DFT results

| compound | symmetry | case | method | remark | result | measured |
|---|---|---|---|---|---|---|
| PbGe7 | Amm2 | - | r²SCAN | without LO-TO splitting | highest Γ-point phonon frequency 267 cm-1 | - |
| LiCuZr4Sb6 | #121 | uniaxial strain ε = -2% along [110] | GGA-PBEsol | - | electronic density of states near the Fermi level (within about 0.4 eV) 0.560 states/eV per atom; uniaxial tensile stress (negative in compression) -1.543 GPa | - |
| KRbSn2O3 | R-3m | - | LDA | doubtful | mean electronic dielectric constant ε∞ 5.816 | - |
| Li2TaNbO6 | #5 | uniaxial strain ε = -0.5% along [001] | GGA-PBEsol | doubtful | hole effective mass mh* harmonically averaged over directions 1.415 m_0 | - |
| ordered In0.5Ga0.5Se | #186 | - | r²SCAN+rVV10 | - | me* 0.11 m_0 | - |
| YLuAl2O6 | #164 | uniaxial strain ε = +1.2% along [0001] | GGA-PBEsol | - | average volume per atom 11.5 Å³/atom | - |
| KMgYN2 | #115 | at 2 GPa | LDA | - | average volume per atom 19.6 Å³/atom | - |
| Ba3Zr2TiO9 | #123 | - | MACE-MPA-0 (machine-learned potential) | without LO-TO splitting | highest Γ-point phonon frequency 744 cm-1 | - |
| TiTaN2 | #166 | - | GGA-PBE | - | calculated band-gap energy 0.00 eV | - |
| MnAg3 | #65 | - | GGA-PBEsol | not the ground state | calculated band-gap energy 0.00 eV | - |
| EuZn2CSe | P3m1 | -3% biaxial strain in the (0001) plane | GGA-PBE | - | total magnetic moment per atom 1.40 μB per atom | - |
| WFe | #65 | - | GGA-PBEsol | - | electronic density of states near the Fermi level (within about 0.4 eV) 0.833 states/eV per atom; maximum local spin moment 1.895 μ_B | - |
| TiNbO4 | #14 | constrained to the AlNbO4 lattice | GGA-PBE | - | total magnetic moment per atom 0.11 μB per atom | - |
| InGaS3 | #161 | - | LDA | doubtful: the gap is so narrow that the bands may be crossed or inverted | calculated band-gap energy 0.10 eV | InGaS3 (P61): band gap 2.73 eV (imaging spectroscopic ellipsometry) |
| CrRh3Pb3Sn2 | Fmmm | - | GGA-PBE | - | average volume per atom 21.1 Å³/atom | - |
| DyBi2O4I | #123 | - | GGA-PBEsol | - | maximum local spin moment 4.892 μ_B | - |
| tetragonal tungsten trioxide | #130 | - | GGA-PBE | - | average volume per atom 14.2 Å³/atom | volume 13.74 Å³/atom (diffraction) |
| Sn5Ge4Pb | #160 | - | r²SCAN+SOC | doubtful: it includes the strain energy of another functional's geometry | E_form 0.11 eV/atom | - |
| ZrSi2O6 | #21 | at 3 GPa | r²SCAN | - | me* 0.57 m_0 | - |
| HfTiCSi | #160 | +4.5% equibiaxial strain in (0001), other strain components zero | GGA-PBEsol | - | electronic density of states near the Fermi level (within about 0.2 eV) 0.497 states/eV per atom; ⟨vF⟩ 4.265 10⁵ m/s | - |
| BaHfS3 | P63/mmc | - | GGA-PBEsol | doubtful: it includes the strain energy of another functional's geometry | E_form -1.84 eV/atom | - |
| BeMnN2 | #194 | - | TPSS | - | total magnetic moment per atom 0.25 μB per atom | - |
| MoSSe | #187 | - | vdW-DF-cx | doubtful: it includes the strain energy of another functional's geometry | ΔE vs. P3m1 order 2.136 meV atom⁻¹ | - |
| MgIn2S4 | Fd-3m | - | GGA-PBEsol | - | ρ_calc 4.079 g cm⁻³; average nearest-neighbor distance 2.507 Å; lattice constant a 10.76 Å; avg. NN distance at the In site (6 neighbors) 2.614 Å | density 4.132 g/cm³ (spinel, X-ray density), a = 10.708 Å (spinel, inverse spinel) |
| MnNiAsBr | #156 | - | PET-OMat-S (machine-learned potential) | - | E_form -0.20 eV/atom | - |
| high quartz (silica) | - | at 10 GPa | GW (G0W0 from PBE) | - | calculated Eg^dir 8.752 eV | SiO2 (P42/mnm) at ambient pressure: optical gap 8.75 eV (single crystal, 290 K, optical absorption threshold) |
| HfZrTi2Se8 | #25 | - | r²SCAN | doubtful | electronic density of states near the Fermi level (within about 0.4 eV) 0.463 states/eV per atom; spin polarization near the Fermi level 55.74 % | - |
| V2AlSn2 | #64 | - | GGA-PBE | - | average volume per atom 17.9 Å³/atom | - |
| Sm2AuAgSb4 | #115 | - | GGA-PBEsol | not the ground state | calculated band-gap energy 0.00 eV | - |
| Li2ZrWO6 | R3 | -1.5% biaxial strain in the (0001) plane | GGA-PBEsol | - | average volume per atom 10.5 Å³/atom | - |
| Hf3Zr2C4N | R3m | - | LAK | - | electronic density of states near the Fermi level (within about 0.2 eV) 0.138 states/eV per atom | - |
| TaNb3As2P2 | #8 | -0.5% biaxial strain parallel to (001) | MACE-MPA-0 (machine-learned potential) | - | average volume per atom 16.4 Å³/atom | - |